## LaZn$_2$ intermetallic (space group No. 191), at 4 GPa
SCAN results
calculated energy band gap: 0.0 eV

## C14 ScFe2 (space group P63/mmc), -1% biaxial strain in the (10-10) plane
DFT-PBE results
magnetic moment per atom: 0.8 μB/atom
expt.: unstrained ScFe2 (P63/mmc): net moment 0.967 μB/atom (at 4.2 K, by magnetometry)

## ordered MoS$_{0.5}$Te$_{1.5}$ (space group No. 44), +1% biaxial (010) strain at constant perpendicular cell length
r²SCAN+rVV10 results
directional harmonic mean hole mass ⟨1/m$_h$*⟩⁻¹: 1.314 m_e
strain energy per atom: 2.437 meV per atom
average in-plane normal stress (+ tensile, − compressive): 1.743 GPa

## HfGeSi$_2$O$_8$ (space group No. 71)
DFT-r2SCAN results
ρ: 6.438 g/cm3
mean nearest-neighbor separation: 1.824 Å
lattice parameter along the a axis: 5.755 Å
b-axis length: 6.150 Å
c: 6.345 Å
average distance from the Hf site to its 6 nearest neighbors: 2.020 Å

## yttrium scandium indium nitride YSc$_3$InN$_5$ (space group No. 8), -1% biaxial strain parallel to (010)
DFT-PBEsol results
distance from indium to the furthest atom in its first coordination sphere: 2.370 Å
(010) out-of-plane strain: 0.553 %

## ordered Ge$_{1.5}$Sn$_{1.5}$N$_4$ (space group No. 6)
PET-OMat-S (machine-learned potential) results
E$_f$: 0.1 eV atom⁻¹

## ScBa2NbO6 (space group P4/mmm), +1.6% biaxial strain in the (001) plane
DFT-r2SCAN results
volume per atom: 14 A^3/atom

## sodium manganese vanadium oxide NaMn$_4$V$_3$O$_{12}$ (space group No. 204)
DFT-r2SCAN results
magnetic moment per atom: 1.0 μB/atom

## baddeleyite-type TaNO
AM05 results
volume per atom: 11 A^3/atom
expt.: volume 10.76 Å³/atom (diffraction)

## tin carbide Sn$_3$C$_5$ (space group No. 215)
DFT-r2SCAN results
remark: doubtful: it includes the strain energy of another functional's geometry
E$_f$: 1.2 eV atom⁻¹

## zirconium titanium nitride Zr$_5$TiN$_6$ (space group No. 12)
DFT-PBE results
remark: doubtful: it includes the strain energy of another functional's geometry
E$_f$: -1.7 eV atom⁻¹

## Nb$_2$SiS (space group No. 44)
DFT-PBEsol results
mean carrier speed at the Fermi energy: 3.216 10⁵ m/s

## ScInGa2O6 (space group R3)
DFT-PBE results
remark: doubtful: it includes the strain energy of another functional's geometry
E$_f$: -2.1 eV atom⁻¹

## 24R-SiC, +1.2% biaxial strain parallel to (0001)
DFT-PBE results
lattice parameter along the a axis: 3.132 Å
c: 60.59 Å
ρ: 3.104 g/cm3
mean nearest-neighbor separation: 1.901 Å
minimum distance from Si to its nearest neighbors: 1.899 Å
distance from silicon to the furthest atom in its first coordination sphere: 1.914 Å
expt.: unstrained SiC (21R, R3m): a = 3.079, c = 52.89 Å; unstrained SiC (4-layer polytype, P63mc): density 3.21 g/cm³ (ceramic, sintered, mixed 4H/6H, powder with 0.6 wt% O)

## K$_2$BaGeO$_4$ (space group No. 82)
DFT-PBEsol results
electron band mass: 0.44 m_e

## Ag2InGaTe4 (space group I-4)
DFT-r2SCAN results
volume per atom: 32 A^3/atom

## sodium indium oxide NaInO (space group No. 216)
DFT-PBE results
calculated energy band gap: 0.0 eV

## rock-salt AlSb
PET-OMAD-S (machine-learned potential) results
volume per atom: 23 A^3/atom
expt.: AlSb (F-43m): volume 28.86 Å³/atom (diffraction)

## cobalt nickel silicide CoNi$_3$Si$_8$ (space group No. 65)
DFT-PBEsol results
electronic density of states near the Fermi level (within about 0.4 eV): 0.207 states/eV per atom

## niobium aluminum carbide Nb$_4$Al$_3$C$_6$ (space group No. 194)
DFT-PBEsol results
electronic density of states near the Fermi level (within about 0.4 eV): 0.220 states/eV per atom

## MnZnTe2 (space group P-4m2), +1.5% biaxial strain in the (001) plane, other dimensions held
DFT-PBEsol results
maximum local spin moment: 4.052 μ_B
strain energy per atom: 3.548 meV per atom
average in-plane normal stress (+ tensile, − compressive): 1.331 GPa

## cubic CaZrO3 (space group Pm-3m), at 3 GPa
DFT-PBEsol results
volume per atom: 13 A^3/atom
expt.: CaZrO3 (Pm-3m) at ambient pressure: volume 12.99 Å³/atom (diffraction)

## LuAuPF (space group No. 160)
DFT-r2SCAN results
electronic density of states near the Fermi level (within about 0.2 eV): 0.258 states/eV per atom
mean carrier speed at the Fermi energy: 3.317 10⁵ m/s

## kesterite-type Cu$_2$ZnSnS$_4$, +0.8% axial strain in the [001] direction
WC results
calculated energy band gap: 0.0 eV

## In2B2P3As (space group Pmm2), +0.75% biaxial strain in the (100) plane
DFT-PBEsol results
calculated energy band gap: 0.0 eV

## ordered PbZr$_{0.5}$Ti$_{0.5}$O$_3$ (space group No. 25)
DFT-r2SCAN results
E$_f$: -2.6 eV atom⁻¹

## ordered AlP$_{0.5}$As$_{0.5}$ (space group No. 160)
HSE06@PBE results
calculated energy band gap: 2.1 eV

## BaNiF4 (space group Cmc21), -1.5% uniaxial strain along [100]
DFT-PBEsol results
remark: doubtful
electron band mass: 1.67 m_e

## ordered PbS$_{0.5}$Se$_{0.5}$ (space group No. 166)
DFT-PBEsol results
volume per atom: 27 A^3/atom

## HfSSe, isolated sheet
DFT-HSE06 results
calculated energy band gap: 1.4 eV

## wurtzite CdSe (space group No. 186), -1.6% biaxial strain parallel to (0001)
DFT-PBE results
calculated E$_g$ (direct): 0.619 eV
expt.: unstrained CdSe (P63mc): band gap 1.74 eV (300 K)

## MgAlSe$_2$I (space group No. 10)
DFT-PBE results
electron band mass: 0.17 m_e